Computed values

| crystal | symmetry | case | theory | remark | highest-frequency Γ mode without LO–TO splitting [1/cm] | observed |
|---|---|---|---|---|---|---|
| tetragonal Cu2NiPt | I4/mmm | - | DFT-PBEsol | without LO-TO splitting | 254 | - |
| AlB2N3 | I-4m2 | -0.5% biaxial strain in the (100) plane | DFT-PBEsol | without LO-TO splitting | 1112 | - |
| rock-salt PbSe | Fm-3m | - | DFT-PBEsol | without LO-TO splitting | 51 | zone-centre TO phonon 44 cm⁻¹ (300 K) |
| CdZn2Se2Te | P3m1 | - | DFT-PBE | without LO-TO splitting | 214 | - |
| rhombohedral LaO2Rb | R-3m | - | DFT-PBEsol | without LO-TO splitting | 412 | - |
| tetragonal GeTaW | I4mm | - | SevenNet-l3i5 (machine-learned potential) | without LO-TO splitting | 194 | - |
| tetragonal Ge2LaNi2 | I4/mmm | - | DFT-PBEsol | without LO-TO splitting | 244 | - |
| β-Sn | - | +0.8% biaxial strain in the (001) plane | WC | without LO-TO splitting | 124 | Sn (β-Sn, I41/amd): highest zone-centre phonon 126.6 cm⁻¹ (Γ5 mode, zero-pressure value of fit to pressure data, Raman spectroscopy) |
| CaZn3O4 | P-43m | - | SevenNet-l3i5 (machine-learned potential) | without LO-TO splitting | 486 | - |
| monoclinic Al2AsGaP2 | Cm | - | DFT-PBEsol | without LO-TO splitting | 437 | - |
| rhombohedral C2HfMoW | R3m | - | MACE-MPA-0 (machine-learned potential) | without LO-TO splitting | 593 | - |
| trigonal Au3CsSe2 | P-3m1 | - | DFT-PBEsol | without LO-TO splitting | 247 | - |
| Nb4Al2CN | P-3m1 | - | DFT-r2SCAN | without LO-TO splitting | 652 | - |
| TiMoC | P3m1 | - | DFT-r2SCAN | without LO-TO splitting | 659 | - |
| trigonal AlAs3In2 | P3m1 | - | DFT-PBEsol | without LO-TO splitting | 349 | - |
| rock-salt FNa | Fm-3m | -2% uniaxial strain along [110] | DFT-PBEsol | without LO-TO splitting | 262 | unstrained FNa (Fm-3m): highest zone-centre phonon 250.5 cm⁻¹ |
| wurtzite ZnO | P63mc | +1.5% biaxial strain in the (0001) plane | DFT-PBEsol | without LO-TO splitting | 519 | ZnO (P63mc): highest zone-centre phonon 552 cm⁻¹ (the silent B1 mode, at 10 K, by inelastic neutron scattering, on a single crystal) |
| MgO | Fm-3m | at 12 GPa | DFT-PBEsol | without LO-TO splitting | 454 | MgO (rocksalt, Fm-3m) at ambient pressure: highest zone-centre phonon 401 cm⁻¹ (powder, IR absorption) |
| tetragonal Ge4NbW | P4/mmm | - | MACE-MPA-0 (machine-learned potential) | without LO-TO splitting | 253 | - |
| hexagonal AlCMo2 | P-6m2 | - | SevenNet-l3i5 (machine-learned potential) | without LO-TO splitting | 537 | - |
| orthorhombic N2Ti2WZr | Amm2 | - | PET-OMAD-S (machine-learned potential) | without LO-TO splitting | 680 | - |
| tetragonal CuRuTi2 | P4/mmm | on the lattice of RuCuAl2 | DFT-PBEsol | without LO-TO splitting | 368 | - |
| MgZnTe2 | P-4m2 | +1% biaxial strain in the (001) plane | DFT-PBEsol | without LO-TO splitting | 269 | - |
| HfSiC2 | P3m1 | +1% uniaxial strain along [1-100] | DFT-PBEsol | without LO-TO splitting | 780 | - |